First-principles data

Q: What does LDA give for RbNiO$_6$I (No. 149) (at p = 1.5 GPa)?
A: The volume per atom is 14.6 Å³ per atom.

Task: estimate the PBEsol result for TiMoPt4 (Pmmm).
Answer: volume per atom 14.9 Å³ per atom

Task: estimate the r2SCAN-L result for Sb$_4$SeTe$_5$ (No. 44) (at p = 1.5 GPa).
Answer: volume per atom 30.3 Å³ per atom

Task: estimate the SevenNet-0 (machine-learned potential) result for FePt$_4$PdSb (No. 123).
Answer: volume per atom 17.2 Å³ per atom

Task: estimate the MACE-MPA-0 (machine-learned potential) result for LaFeIrGa$_2$ (No. 119) (remark: doubtful: it relaxed to a cell whose proportions differ from the given one's by over 8%).
Answer: volume per atom 18.8 Å³ per atom

Q: What does HSE06 give for Na$_2$ScBiSe$_2$S$_2$ (No. 10)?
A: The volume per atom is 23.6 Å³ per atom.

Task: estimate the HSE06 result for Au$_8$Ge (No. 139).
Answer: volume per atom 17.6 Å³ per atom

Task: estimate the EAM (force field) result for Ti2CuAl2 (R3m) (-2% uniaxial strain along [0001]).
Answer: volume per atom 16.2 Å³ per atom

Q: What does PET-OMat-S (machine-learned potential) give for Fe2Pd3Ni3 (Pm) (+0.75% biaxial strain in the (001) plane)?
A: The volume per atom is 13.0 Å³ per atom.

Q: What does MACE-MPA-0 (machine-learned potential) give for double perovskite IrZnLa2O6 (at p = 7.5 GPa)?
A: The volume per atom is 12.4 Å³ per atom.

Task: estimate the HSE12s result for WGe2 (I4/mmm) (-2.4% biaxial strain in the (110) plane).
Answer: volume per atom 14.3 Å³ per atom

Task: estimate the r2SCAN result for IrCu$_5$Al (No. 160).
Answer: volume per atom 12.5 Å³ per atom

When PbSnO3 (Fd-3m) is measured, the volume is 15.39 Å³/atom (diffraction).
Q: What does PBEsol give for lead metastannate (PbSnO$_3$) (No. 148)?
A: The volume per atom is 16.5 Å³ per atom.

Task: estimate the PBEsol result for Cd$_5$Hg$_2$S$_7$ (No. 160).
Answer: volume per atom 25.0 Å³ per atom

Q: What does PBEsol give for CaAg$_2$GeO$_4$ (No. 23)?
A: The volume per atom is 13.8 Å³ per atom.

Q: What does HSE06+D3 give for cuprous cyanide (CuCN) (No. 183) (remark: doubtful: two programs disagree under rev-vdW-DF2)?
A: The volume per atom is 18.0 Å³ per atom.

Q: What does PET-OMat-S+D3(BJ) (machine-learned potential) give for Cd$_5$Hg$_2$STe$_6$ (No. 8)?
A: The volume per atom is 33.3 Å³ per atom.

Measurements on Al (Fm-3m) find a volume of 16.60 Å³/atom (diffraction).
Task: estimate the MACE-MPA-0 (machine-learned potential) result for aluminum (Al) (No. 166).
Answer: volume per atom 23.5 Å³ per atom

Q: What does PBEsol give for AgZnNbO$_4$ (No. 5) (ordered, space group C2)?
A: The volume per atom is 12.3 Å³ per atom.

Q: What does MACE-MPA-0 (machine-learned potential) give for Ta$_4$Mo$_3$ (No. 12) (-1% isotropic strain within the (001) plane)?
A: The volume per atom is 16.8 Å³ per atom.

Q: What does HSE03 give for Ti$_3$Pd$_5$ (No. 123)?
A: The volume per atom is 15.3 Å³ per atom.

Task: estimate the r2SCAN result for CsBiH (C2/m).
Answer: volume per atom 37.4 Å³ per atom

Q: What does PBEsol give for TaV7 (I4/mmm)?
A: The volume per atom is 13.6 Å³ per atom.

Measurements on GeP (C2/m) find a volume of 20.75 Å³/atom (90 K, diffraction).
Task: estimate the r2SCAN+D3(BJ) result for germanium phosphide (GeP) (No. 166).
Answer: volume per atom 21.6 Å³ per atom

Task: estimate the PBEsol result for Sn2C11Si (R3m).
Answer: volume per atom 8.8 Å³ per atom

When unstrained MoIr3 (P63/mmc) is measured, the volume is 14.29 Å³/atom (diffraction).
Task: estimate the r2SCAN-L result for D019 MoIr$_3$ (+1.5% uniaxial deformation along [1-100]).
Answer: volume per atom 14.8 Å³ per atom

Q: What does PBEsol give for Ag2Sb2MnTe6 (C2/m)?
A: The volume per atom is 27.2 Å³ per atom.

Task: estimate the r2SCAN result for Ti$_2$Si$_2$MoC$_5$ (No. 156) (ordered P3m1 structure with 12% unlike-atom pairs).
Answer: volume per atom 11.9 Å³ per atom

Task: estimate the PET-OMAD-S (machine-learned potential) result for Sn$_2$Si$_2$CGe$_3$ (No. 35).
Answer: volume per atom 21.1 Å³ per atom

Task: estimate the rev-vdW-DF2 result for VMoS$_2$Se$_2$ (No. 160) (-0.8% isotropic strain within the (0001) plane).
Answer: volume per atom 18.6 Å³ per atom

Q: What does HSE06 give for Ti2InAl (P4/mmm) (+0.8% biaxial strain in the (100) plane)?
A: The volume per atom is 17.6 Å³ per atom.

Q: What does r2SCAN+rVV10 give for NbWS$_4$ (No. 8)?
A: The volume per atom is 18.7 Å³ per atom.